First-principles data

Compound, Symmetry, Method, Phonon-corrected volume V at 300 K from the r2SCAN meta-GGA [Å3/atom], observed
Mg2Hf3Ta2N8H2, R-3m, "r2SCAN+rVV10, at 300 K with vibrations", 10.48, -
Co2MnO5(OH), Pmn21, "r2SCAN, at 300 K with vibrations", 8.09, -
La3Th3PaO13, R3, "r2SCAN, at 300 K with vibrations", 15.77, -
RaAc2O4, Fd-3m, "r2SCAN, at 300 K with vibrations", 23.21, -
rhombohedral dibismuth tritelluride, -, "r2SCAN+rVV10, at 300 K with vibrations", 35.49, volume 33.95 Å³/atom (diffraction)
rock-salt magnesium selenide, Fm-3m, "r2SCAN, at 300 K with vibrations", 20.85, -